At the WC level, Cu1 In1 (P4/mmm, tetragonal) (relaxed from Cmmm) (remark: doubtful) shows a mean Fermi velocity of 11.98 10⁵ m/s.
At the SevenNet-l3i5 (machine-learned potential) level, C15 NbCr2 ((001) in-plane biaxial strain of +3%, no out-of-plane cell relaxation) shows an energy relative to the unstrained cell of 35.38 meV/atom and a mean in-plane stress, positive in tension of 12.68 GPa.
At the r2SCAN meta-GGA level, Al2 In1 N4 Sc1 (P3m1, trigonal) (under 6 GPa) shows a lowest optical phonon at the zone centre (negative if imaginary) of 82.41 cm⁻¹ and a mean electronic relative permittivity of 5.284.
According to HSE06@PBE, Cd1 Mg1 O4 Zn2 (Pm, monoclinic) has a calculated smallest direct gap of 2.318 eV.
At the DFT (PBEsol) level, ordered In0.5Ga0.5Sb (Cm, monoclinic) shows a volume of 32 Å³ per atom.
At the r2SCAN meta-GGA level, fcc Ag shows an elastic constant C44 of 45.24 GPa, a Poisson's ratio (Hill average) of 0.369, a longitudinal speed of sound in a polycrystal of 3.712 km/s, a transverse speed of sound in a polycrystal of 1.690 km/s and an elastic Debye temperature of 219.3 K. Measurements on Ag (Fm-3m) find a C44 of 46.1 GPa (A1, single crystal, 298 K, adiabatic), a Poisson's ratio of 0.38 (bulk), a longitudinal speed of sound of 3.65 km/s (298 K), a transverse speed of sound of 1.59 km/s (polycrystal, 293 K) and a Debye temperature of 215 K (representative value).
According to PBE+D3(BJ), C3 Ge1 Sn4 (P-43m, cubic) has a Vickers hardness (empirical estimate) of 8.943 GPa, a longitudinal speed of sound in a polycrystal of 5.176 km/s, a transverse speed of sound in a polycrystal of 3.070 km/s and an elastic Debye temperature of 377.6 K.
At the DFT (PBE) level, Ge1 Hf3 O8 (P-43m, cubic) shows an electron effective mass of 1.45 electron masses.
At the DFT (PBEsol) level, ordered In0.75Ga0.25As (P3m1, trigonal) shows a density of 5.518 g/cm³, a mean distance to the nearest neighbour of 2.566 Å, a lattice constant a of 4.221 Å, a lattice constant c of 13.93 Å and a mean distance from the As site to its 4 nearest neighbours of 2.594 Å.
According to DFT-LDA, Ag1 In1 Mo2 O8 (I-4, tetragonal) has a calculated smallest direct gap of 0.756 eV.
At the r2SCAN meta-GGA level, LaPt5 (P6/mmm) (+1.6% uniaxial strain along [1-100]) shows a lattice constant a of 5.478 Å, a lattice constant c of 4.393 Å, a density of 16.40 g/cm³, a mean distance to the nearest neighbour of 2.769 Å, a shortest distance from Pt to its first shell of neighbours of 2.693 Å and a longest distance from Pt to its first shell of neighbours of 2.739 Å. When unstrained LaPt5 (P6/mmm) is measured, a = 5.393, c = 4.381 Å (polycrystal, X-ray diffraction).
At the PET-MAD-S 1.6 (machine-learned potential) level, ordered SnSe0.25Te0.75 (R-3m, rhombohedral) shows a formation energy of -0.3 eV per atom.
At the DFT (PBEsol) level, ordered In0.5Sc0.5N (P3m1, trigonal) ((0001) in-plane biaxial strain of +2%, no out-of-plane cell relaxation) shows an electron effective mass of 0.19 electron masses.
At the MACE-MPA-0 (machine-learned potential) level, Al2 Bi1 La1 O6 (I-42m, tetragonal) shows a volume of 11 Å³ per atom.
According to DFT (PBEsol), LiAgSbNi3O8 (R3m) has a volume of 11 Å³ per atom.
According to WC, Rh1 Y2 Zn1 (P4/mmm, tetragonal) (biaxially strained by +3% in the (001) plane) (remark: doubtful) has a density of states within about 0.2 eV of the Fermi level of 0.703 states/eV per atom, a mean Fermi velocity of 4.630 10⁵ m/s and an energy relative to the unstrained cell of 14.44 meV/atom.